Simulation summary

## ordered Mo₀.₇₅W₀.₂₅Te₂ in Imm2, orthorhombic, ε_biax = -0.75% in the (010) plane
rev-vdW-DF2 results
remark: doubtful
electron band mass: 0.46 m₀

## Li₂CdSiSe₃Te in Cm, monoclinic
PBEsol results
electron band mass: 0.18 m₀

## ScAsS₄ in I4̄, tetragonal
r2SCAN results
remark: doubtful: the cell is unstable against strain in DFT
elastic stiffness constant C11: 24.34 GPa
elastic stiffness constant C12: 12.11 GPa
elastic stiffness constant C13: 10.58 GPa
elastic stiffness constant C33: 13.46 GPa
elastic stiffness constant C44: 9.60 GPa

## NiAs-type MgTe
r2SCAN results
volume: 26.3 Å³ per atom
experiment: MgTe (P63mc): volume = 32.42 Å³/atom (diffraction)

## LaPS in Pnma, orthorhombic
PBEsol results
remark: doubtful: the gap is so narrow that the bands may be inverted
orientationally averaged effective hole mass (harmonic average): 2.060 m₀

## C₄H₁₁NO₂S in Pmn2₁, orthorhombic, shear strain of +2.25% between the [100] and [001] directions
rev-vdW-DF2 results
calculated band-gap energy: 6.14 eV

## HfWO5 in C2/m
r2SCAN results
d_min(O–first shell): 1.846 Å
maximum first-shell bond length around oxygen: 2.253 Å

## NaLu₂NbO₆ in R3, rhombohedral, R3-type order, 12% pairs of dissimilar atoms
B3PW91 results
remark: doubtful: it includes the strain energy of another functional's geometry
energy measured from that of the R3 ordering with an unlike-pair fraction of 100%: 136.4 meV atom⁻¹

## BeMg2Te2Se in Cm
mBEEF results
remark: doubtful: it includes the strain energy of another functional's geometry
formation energy: -0.85 eV/atom

## corundum-type Mg₄Ta₂O₉
PBEsol results
length of lattice vector a: 5.159 Å
cell parameter along the c axis: 14.01 Å
crystallographic density Dx: 6.201 g cm⁻³
average nearest-neighbour interatomic distance: 1.968 Å
d_min(O–first shell): 1.907 Å
maximum first-shell bond length around oxygen: 2.189 Å
experiment: a = 5.161, c = 14.043 Å

## AuAl₈ in I4/mmm, tetragonal
PBEsol results
electronic density of states near the Fermi level (within about 0.2 eV): 0.335 states/eV per atom

## MgBi₂O₆ in C2/m, monoclinic
PBEsol+U results
volume: 14.3 Å³ per atom

## Sr2LaSnO in P4/mmm
PBEsol results
formation energy: -1.53 eV/atom

## KHgNO₃Cl₂ in P6₃/mmc, hexagonal
SevenNet-l3i5 (machine-learned potential) results
remark: without LO-TO splitting
top zone-centre optical mode: 1285 cm⁻¹

## Pb₅ZnSe₆ in C2/m, monoclinic
HSE06 results
crystallographic density Dx: 7.860 g cm⁻³
average nearest-neighbour interatomic distance: 2.851 Å
length of lattice vector a: 7.449 Å
b: 12.71 Å
cell parameter along the c axis: 7.466 Å
β angle of the conventional unit cell: 109.7 degrees

## KP₆ in Pm3̄m, cubic
PET-OMAD-S (machine-learned potential) results
formation energy: 0.45 eV/atom

## K₂CaPbBr₆ in Fm3̄m, cubic
HSE06 results
electron band mass: 0.43 m₀

## CO₂ in Pbcn, orthorhombic
MACE-MPA-0+D3(BJ) (machine-learned potential) results
formation energy: -1.51 eV/atom

## Mo₂Co₃Al in Cmmm, orthorhombic
r2SCAN results
volume: 12.3 Å³ per atom

## NpCo2Si2 in I4/mmm
PBEsol results
remark: not the ground state
volume: 14.1 Å³ per atom

## Fe₂Pt₃Pd₇ in C2/m, monoclinic
HSE06 results
volume: 14.7 Å³ per atom

## tetragonal BaMoO₄, uniaxial strain ε = -3% along [100]
HSE06 results
calculated lowest direct bandgap: 5.692 eV
orientationally averaged effective hole mass (harmonic average): 3.056 m₀
strain energy: 2.731 meV atom⁻¹
uniaxial stress (tension positive): -1.614 GPa
experiment: unstrained BaMoO4 (scheelite, I41/a): optical gap = 4.5 eV (powder, ball-milled 5 h at 500 rpm, crystallite size 24 nm, UV-Vis absorption)

## perfluoronaphthalene (C₁₀F₈), uniaxial [010] strain of +2.4%, laterally clamped
rVV10 results
remark: doubtful
orientationally averaged effective hole mass (harmonic average): 8.331 m₀

## ScGe₂SbTe₅ in P3m1, trigonal, at a pressure of 2 GPa
evGW0@r²SCAN results
remark: doubtful
calculated lowest direct bandgap: 0.437 eV